DFT results

Calculations on InSrY (space group P63/mmc) with r2SCAN yield a mean atomic volume of 32.1 Å³/atom.
With r²SCAN+rVV10, we obtain for WPd4 (space group R-3m) an enthalpy of formation of 0.00 eV atom⁻¹.
Calculations on CCaO5Te (space group Pbca) with HSE06 yield a calculated bandgap energy of 5.45 eV.
With r²SCAN+U, we obtain for CrO6TaTi (space group P42nm) a highest magnetic moment on any atom of 2.43 μ_B, a magnetisation μ0M of 0.00 T and an energy change from FM to the most stable non-FM ordering of -3 meV per magnetic atom.
With r2SCAN, we obtain for La2InGe2 (space group P4/mbm) a mean atomic volume of 26.6 Å³/atom.
With r²SCAN+rVV10, we obtain for PdPt2Ta (space group Pmmn) a shear modulus of 101 GPa and a Young's modulus E of 271 GPa.
When FeTe (P63/mmc) is measured, the volume is 17.67 Å³/atom (diffraction). Calculations on FeTe (space group Cmme) with r²SCAN+rVV10 yield a mean atomic volume of 25.1 Å³/atom.
With r²SCAN+rVV10, we obtain for F8PbSr3 (space group I4/mmm) a B0 of 78 GPa.
Calculations on Hf2MoSi2 (space group P4/mbm) with r²SCAN, harmonic yield a frequency of the lowest-lying optic mode at the Brillouin-zone centre (r²SCAN, imaginary taken as negative) of 60 cm⁻¹, a highest q = 0 phonon frequency from the analytic part of the r2SCAN dynamical matrix of 465 cm⁻¹, a lowest r2SCAN vibrational frequency among modes that double the unit cell (negative for an imaginary mode) of 68 cm⁻¹, a largest-magnitude imaginary frequency in the r2SCAN phonon spectrum (shown as negative, 0 if none) of 0 cm⁻¹, a maximum phonon wavenumber at the r2SCAN level of 465 cm⁻¹ and a first moment of the normalized r2SCAN phonon density of states of 233 cm⁻¹.
Calculations on C64CaO64Ru15 (space group C2/m) with r²SCAN+rVV10 yield a mean atomic volume of 15.4 Å³/atom.
With r2SCAN, we obtain for Na4O4Ru (space group I4/m) a B0 of 54 GPa.
With r2SCAN, we obtain for the (001) NbSb2SiTi4 surface (space group I4/mcm) (slab: large) a F adsorption energy (r2SCAN) of -2.35 eV.
Calculations on AlBa3Zn2 (space group C2/c) with r2SCAN yield a mass density of 4.45 g cm⁻³, an energy relative to competing phases of 14 meV atom⁻¹, an energy of cohesion of 2.31 eV atom⁻¹ and a DOS at the Fermi level of 0.69 per eV per atom.
With r2SCAN, we obtain for SrRe2O8 (space group P-3m1) a mean atomic volume of 17.5 Å³/atom.
With G0W0@r²SCAN, with the vacuum from r²SCAN, we obtain for the (110) surface of ZnIn2GeN4 (space group I-42m) (remark: from the mean of two faces 0.9 eV apart) a G0W0 electron affinity of the most stable surface of 5.02 eV and an ionisation energy of the most stable surface (G₀W₀) of 6.54 eV.
Calculations on AgBr6Cs2Nd (space group Fm-3m) with HSEsol (remark: 4f levels left out) yield a calculated bandgap energy of 4.47 eV.